Q: What does r2SCAN meta-GGA give for orthorhombic LiBaCl3 (lithium barium chloride) [Imma]?
A: The atomic volume is 23.9 Å3/atom.

Q: What does r2SCAN meta-GGA give for tetragonal SrPd2H3 (strontium palladium hydride) [I4/mmm]?
A: The mass per unit volume is 7.08 g/cm³, the atomisation energy per atom is 3.29 eV per atom and the DOS(E_F) is 0.108 per eV per atom.

Q: What does r2SCAN+U give for tetragonal Li3NiF4 (lithium nickel fluoride) [I4/mmm]?
A: The calculated energy gap is 1.86 eV.

Task: estimate the DFT (PBEsol) result for rhombohedral Lu3AlS6 (lutetium aluminum sulfide) [R3].
Answer: maximum longitudinal piezoelectric constant e_33 0.37 C/m², piezoelectric charge coefficient d_33 along the direction of its maximum 2.9 pC/N, maximum piezoelectric voltage constant g_33 18.4 mV m/N, maximum shear piezoelectric coefficient 4.0 pC/N, piezoelectric d coefficient for hydrostatic loading 3.4 pC/N and largest squared coupling factor of the longitudinal thickness mode 0.7 %

Q: What does r2SCAN+rVV10 give for cubic SrLa3SbSe3 [Pm-3m]?
A: The mass per unit volume is 5.88 g/cm³, the formation energy ΔE_cp relative to the most competing phases is 23 meV atom⁻¹, the atomisation energy per atom is 5.28 eV per atom and the DOS(E_F) is 0.39 per eV per atom.

Task: estimate the HSE06+D3 result for orthorhombic thallium oxychloride [Pmmn].
Answer: atomic volume 20.3 Å3/atom

Task: estimate the r2SCAN meta-GGA result for CdTiGeO5 [Cc].
Answer: magnetic moment per atom 0.00 Bohr magnetons per atom

Q: What does DFT (PBEsol) give for cubic BaPt2 intermetallic [Fd-3m]?
A: The ω_log is 9.8 meV and the product λ⟨ω²⟩ of EPC constant and mean square phonon frequency is 40 meV².

Q: What does anisotropic Eliashberg theory in PBEsol give for Mg2PtSi [P63/mmc]?
A: The T_c obtained by solving the anisotropic Eliashberg equations is 0.0 K.

Q: What does PBEsol, harmonic give for tetragonal TbMnN2 (terbium manganese nitride) [P4/mmm]?
A: The lowest zone-centre optic phonon wavenumber calculated with PBEsol (negative when imaginary) is 174 cm-1, the PBEsol wavenumber of the highest mode at q = 0 with no LO-TO correction is 640 cm-1, the minimum phonon wavenumber over wave vectors that double the unit cell (DFT-PBEsol, negative when imaginary) is 42 cm-1, the most negative imaginary-mode wavenumber calculated with the PBEsol functional (0 if none) is 0 cm-1, the PBEsol highest phonon frequency ω_max is 815 cm-1 and the average phonon wavenumber in GGA-PBEsol is 341 cm-1.

Task: estimate the rev-vdW-DF2 result for monoclinic TaWS4 (tantalum tungsten sulfide) [Pm].
Answer: atomic volume 18.5 Å3/atom

Q: What does r2SCAN meta-GGA give for monoclinic ZrNbS6 (zirconium niobium sulfide) [Pm]?
A: The formation energy from the elements is -1.14 eV per atom.

Q: What does r2SCAN+rVV10 give for orthorhombic TlSnBr2F [Imm2]?
A: The atomic volume is 27.4 Å3/atom.

Q: What does r2SCAN meta-GGA give for Nd2Hf2O7 [Fd-3m] (remark: 4f levels left out)?
A: The calculated smallest direct band-gap energy E_g,dir is 4.48 eV.
As measured, it has a band gap of 5.0 eV (single crystal, ultraviolet absorption).

Task: estimate the HSE06 hybrid DFT result for tetragonal LiAlSiO4 [I-4].
Answer: calculated energy gap 7.20 eV

Task: estimate the r2SCAN+rVV10 result for tetragonal Hg5As2Br4 [I-4].
Answer: formation energy from the elements -0.32 eV per atom